First-principles data

We ran PET-OMat-S (machine-learned potential) on CaF2-type cobalt disilicide (under biaxial strain of +1% in the (001) plane) and found that its volume is 12.9 Å³/atom. Experimentally, unstrained CoSi2 (Fm-3m) has a volume of 12.87 Å³/atom (diffraction).
When ordered Sc$_{0.5}$Ga$_{0.5}$N [No. 156] (under biaxial strain of +1.5% in the (11$\bar{2}$0) plane) is calculated with SCAN, the computed band gap is 2.53 eV.
When Ca3AsSb [Pm-3m] is calculated with vdW-DF-C09 (remark: without LO-TO splitting), the highest zone-center phonon is 319 cm-1.
When CuAl2-type Ta$_2$Ni is calculated with SevenNet-0 (machine-learned potential), the volume is 15.8 Å³/atom. When Ta2Ni (I4/mcm) is measured, the volume is 15.55 Å³/atom (diffraction).
We ran PBE on PdNiSi [F-43m] and found that its lowest optical phonon at the zone centre (negative if imaginary) is 195.5 cm⁻¹.
We ran SevenNet-l3i5 (machine-learned potential) on silicon(IV) selenide [No. 180] and found that its volume is 33.5 Å³/atom. When SiSe2 (Ibam) is measured, the volume is 28.25 Å³/atom (diffraction).
When NbSiC$_2$ [No. 156] is calculated with PET-MAD-S 1.6 (machine-learned potential), the elastic constant C44 is 74.56 GPa, the Poisson's ratio (Hill average) is 0.279, the longitudinal speed of sound in a polycrystal is 8.272 km/s, the transverse speed of sound in a polycrystal is 4.581 km/s and the elastic Debye temperature is 658.7 K.
We ran AM05 on Al3InP4 [Amm2] (+1.5% uniaxial strain along [100]) and found that its energy relative to the unstrained cell is 1.800 meV/atom and its uniaxial stress, positive in tension is 1.685 GPa.
We ran PBEsol on SrCaZr2O6 [P4/mmm] and found that its formation energy is -3.28 eV/atom.
We ran LAK on ordered Tl$_3$Si$_{0.5}$Ge$_{0.5}$F$_7$ [No. 65] and found that its electron effective mass is 0.49 m_e.
When wurtzite GaN [P63mc] is calculated with GW (G0W0@PBE), the computed band gap is 2.83 eV. In experiments on it, the band gap is 3.5 eV (bulk).
When a free-standing 2D crystal of VSnSe$_4$ is calculated with PBEsol, the work function is 5.42 eV.